At the r2SCAN level, tetragonal CrCoPt₂ [P4/mmm] (+4.5% equibiaxial strain in (001)) (remark: doubtful) shows a ⟨vF⟩ of 2.701 10⁵ m/s.

According to HSE06, rhombohedral ZnSc₄As₄S [R3m] has a theoretical smallest valence-to-conduction band gap at the same k-point of 2.038 eV.

Measurements on MoTe2 (P63/mmc) at ambient pressure find a volume of 24.96 Å³/atom (diffraction). At the rev-vdW-DF2 level, monoclinic MoTe₂ [P2₁/m] (1 GPa) shows a cell volume per atom of 24.9 A^3/atom.

At the PBEsol level, Ni2AgCu2In [P-6m2] shows a heat of formation of 0.14 eV per atom.

At the r2SCAN level, tetragonal Zn₂SnSe₄ [I-4] shows a cell volume per atom of 25.7 A^3/atom.

According to r2SCAN, trigonal Ti₂SiCrC₄ [P3m1] has a heat of formation of -0.11 eV per atom.

At the PET-MAD-S 1.6 (machine-learned potential) level, rhombohedral KAsSeTe [R3m] (remark: without LO-TO splitting) shows a highest-frequency Γ mode without LO–TO splitting of 205 cm^-1.

At the PET-OMat-S (machine-learned potential) level, rhombohedral Cd₂Zn₅S₇ [R3m] shows a wavenumber of the lowest-lying optical phonon at the Brillouin zone centre (negative if imaginary) of 30.55 cm^-1.

Measurements on unstrained GeBi2Te4 (R-3m) find a volume of 29.61 Å³/atom (diffraction). At the LDA level, rhombohedral GeBi₂Te₄ [R-3m] (uniaxial [11-20] strain of -3.6%) shows a cell volume per atom of 30.6 A^3/atom.

In the lab, BiNbO4 (P-1) shows a volume of 13.55 Å³/atom (diffraction). At the PBEsol level, beta-BiNbO₄ shows a cell volume per atom of 13.5 A^3/atom.

At the PBEsol level, monoclinic Mg₂Ir₂Ga₃ [C2/m] (-2.4% equibiaxial strain in (001)) shows a cell volume per atom of 16.4 A^3/atom.

At the PBEsol level, monoclinic Hf₄Ir₃Au [Pm] shows a cell volume per atom of 18.0 A^3/atom.